First-principles data

At the HSE06 level, γ-CsPbI3 [Pnma] shows a computed smallest direct band-gap energy Eg,dir of 2.34 eV.

At the LAK level, α-BeH2 [Ibam] shows a computed smallest direct band-gap energy Eg,dir of 6.34 eV.

According to DD-r²SCANH, B6P [R-3m] (r2SCAN-optimized structure) has a computed smallest direct band-gap energy Eg,dir of 3.59 eV.

According to QSGW with the vertex, orthorhombic BaBr2 [Pnma] (using the r2SCAN-rVV10 relaxed structure) has a computed smallest direct band-gap energy Eg,dir of 7.25 eV.

According to B3LYP, Cu2CdSiS4 [Pmn21] (r2SCAN-optimized structure) has a computed smallest direct band-gap energy Eg,dir of 2.64 eV. Experimentally, it has a band gap of 2.45 eV (orthorhombic).

According to HSEsol, K2Cd(CN)4 [Fd-3m] has a computed smallest direct band-gap energy Eg,dir of 7.76 eV.

At the LC-ωPBE level, AgBiP2Se6 [R-3] (on the r2SCAN+rVV10 structure) shows a computed smallest direct band-gap energy Eg,dir of 6.26 eV. Experimentally, it has a smallest direct gap of 1.67 eV (at 20 K, by thermoreflectance, on a thin flake).

According to CAM-B3LYP, rhombohedral BiI3 [R-3] (on the r2SCAN+rVV10 structure) has a computed smallest direct band-gap energy Eg,dir of 5.50 eV. Measurements on it find a smallest direct gap of 1.96 eV (single crystal, spectroscopic ellipsometry).

According to G0W0@r²SCAN, B2 CsBr (using the r2SCAN-rVV10 relaxed structure) has a computed smallest direct band-gap energy Eg,dir of 7.42 eV. Experimentally, it has a band gap of 7.3 eV.

According to G0W0@r²SCAN, Rb4Ge(P2Se6)2 [Pca21] (using the r2SCAN-rVV10 relaxed structure) has a computed smallest direct band-gap energy Eg,dir of 2.79 eV.

At the HSE06+D3 level, spinel MnCr2S4 [Fd-3m] (remark: D3 may have made this false) shows a computed smallest direct band-gap energy Eg,dir of 2.58 eV.

According to HSEsol, K2Ca(CO3)2 [R-3m] has a computed smallest direct band-gap energy Eg,dir of 6.22 eV.

According to revPBE+D3, sulvanite Cu3VS4 [P-43m] has a computed smallest direct band-gap energy Eg,dir of 1.44 eV.

According to HSE06+D3, TlAsS2 [P21/c] has a computed smallest direct band-gap energy Eg,dir of 2.34 eV. Experiment gives it a band gap of 1.8 eV (lorandite).

According to CAM-B3LYP, NaInO2 [R-3m] (r2SCAN-optimized structure) has a computed smallest direct band-gap energy Eg,dir of 6.67 eV. Experiment gives it an optical gap of 3.85 eV (from a Tauc plot, at an unstated temperature, by diffuse reflectance, on a powder).

At the HSE06 level, MgB4 [Pnma] shows a computed smallest direct band-gap energy Eg,dir of 1.16 eV.

At the PBE0 level, Bi4O3(BO3)2 [P21/c] shows a computed smallest direct band-gap energy Eg,dir of 4.80 eV. In the lab, it shows a band gap of 3.02 eV.

According to HSE06 with spin-orbit coupling, HgCl [I4/mmm] (on the r2SCAN+rVV10 structure) has a computed smallest direct band-gap energy Eg,dir of 3.98 eV.

According to an optimally tuned hybrid with spin-orbit coupling, tetragonal BiOI (using the r2SCAN-rVV10 relaxed structure) has a computed smallest direct band-gap energy Eg,dir of 2.40 eV. In the lab, it shows a smallest direct gap of 1.94 eV (298 K, optical absorption).

At the HSEsol level, RbCu2VS4 [Ama2] shows a computed smallest direct band-gap energy Eg,dir of 2.26 eV. When RbCu2VS4 (Ama2) is measured, the band gap is 1.45 eV (optical measurement).

At the r2SCAN level, perovskite KZnF3 shows a computed smallest direct band-gap energy Eg,dir of 6.58 eV.

At the r²SCAN-L level, CaI2 [P-3m1] shows a computed smallest direct band-gap energy Eg,dir of 4.54 eV.

According to DD-r²SCANH with spin-orbit coupling, chalcopyrite AgGaSe2 (r2SCAN-optimized structure) has a computed smallest direct band-gap energy Eg,dir of 1.53 eV. In experiments on AgGaSe2 (I-42d), the band gap is 1.8 eV (chalcopyrite, 298 K, direct).

According to TASK, cubic spinel CdIn2O4 (r2SCAN-optimized structure) has a computed smallest direct band-gap energy Eg,dir of 2.70 eV.

At the HLE17 level, NaBa2Cu3S5 [C2/m] (r2SCAN-optimized structure) shows a computed smallest direct band-gap energy Eg,dir of 1.42 eV.

At the B3LYP level, K2CuGa3Se6 [C2/c] shows a computed smallest direct band-gap energy Eg,dir of 2.36 eV.

At the QSGW level, zinc-blende BeS (r2SCAN-optimized structure) shows a computed smallest direct band-gap energy Eg,dir of 8.10 eV.

According to HSE06, Cr2SiO4 [Fddd] has a computed smallest direct band-gap energy Eg,dir of 3.98 eV.

According to DD-RSH-CAM with spin-orbit coupling, defect chalcopyrite ZnGa2Se4 (r2SCAN-optimized structure) has a computed smallest direct band-gap energy Eg,dir of 2.84 eV. When ZnGa2Se4 (I-4) is measured, the band gap is 2.2 eV (defect chalcopyrite, 298 K, approximate).

At the G0W0@PBE level, scheelite SrWO4 [I41/a] (r2SCAN-optimized structure) shows a computed smallest direct band-gap energy Eg,dir of 6.84 eV.

At the r²SCANh level, Ba2B6O9(OH)4 [P21] shows a computed smallest direct band-gap energy Eg,dir of 6.98 eV.

According to HSEsol, orthorhombic GeS2 [Fdd2] (remark: it relaxed far from the starting structure) has a computed smallest direct band-gap energy Eg,dir of 3.66 eV.